Within rVV10, L12 PdCu3 [Pm-3m] is found to have a formation enthalpy of -0.09 eV per atom.
Within mBJ, zircon-type europium orthovanadate (single point on the r2SCAN geometry) is found to have a calculated band gap of 1.73 eV.
Within vdW-DF3-opt2, lanthanum oxybromide [P4/nmm, no. 129] is found to have a formation enthalpy of -3.15 eV per atom.
palladosilicide (palladium silicide) was studied in r2SCAN+D3, where its formation enthalpy equals -0.71 eV per atom. Experiment gives it a formation enthalpy of -240.2 kJ/mol.
tetragonal potassium superoxide [I4/mmm, no. 139] was studied in r2SCAN, where its volume per atom equals 16.8 A^3/atom. In the lab, it shows a volume of 18.16 Å³/atom (diffraction).
Within r2SCANh, EuIn2As2 [P63/mmc] is found to have a formation enthalpy of -0.83 eV per atom.
Within vdW-DF3-opt2, TaCl5 [C2/m] is found to have a formation enthalpy of -1.54 eV per atom. Experiment gives it a formation enthalpy of -1.484 eV/atom (monoclinic, 298 K).
Within vdW-DF3-opt2, NaCl-type ytterbium phosphide is found to have a lattice constant a of 5.567 angstrom. Measurements on YbP (Fm-3m) find a = 5.551 Å (diffraction).
indium antimonide was studied in r2SCAN+D3, where its bulk modulus B$_{0}$ equals 45 GPa. Experiment gives it a bulk modulus of 47 GPa (zincblende).
Within r2SCAN, BaIrO3 [Pm-3m] is found to have an Ir spin moment of 0.28 μB.
Within r2SCAN with independent particles and HSE06's gap, at 589 nm, paratellurite (tellurium dioxide) (single point on the r2SCAN geometry) is found to have a n of 2.29 and a birefringence of 0.126. Measurements on it find a refractive index of 2.26 (at 633 nm) and a size of the birefringence of 0.16 (paratellurite, single crystal, at 589 nm).
germanium was studied in vdW-DF2 (remark: the same as without the splitting, since it has no polar mode), where its frequency of the highest optical mode at Γ with LO–TO splitting equals 239 cm⁻¹. In experiments on it, the zone-centre LO phonon is 301 cm⁻¹ (300 K).
tiemannite (mercury selenide) was studied in HSE06+D3, where its Debye temperature (Θ$_{D}$) equals 148 K. In experiments on HgSe (F-43m), the Debye temperature is 151 K (from elastic constants, 10 MHz pulse-echo elastic constants).
Within r2SCANh, orthorhombic calcium metatantalate is found to have a formation enthalpy of -3.30 eV per atom.
Within HSEsol, thenardite-type cadmium orthosilicate is found to have a calculated band gap of 3.24 eV.
chromium(II) fluoride [P2$_{1}$/c, no. 14] was studied in RPBE (remark: in its own antiferromagnetic order), where its net magnetization equals 0.00 μB/atom.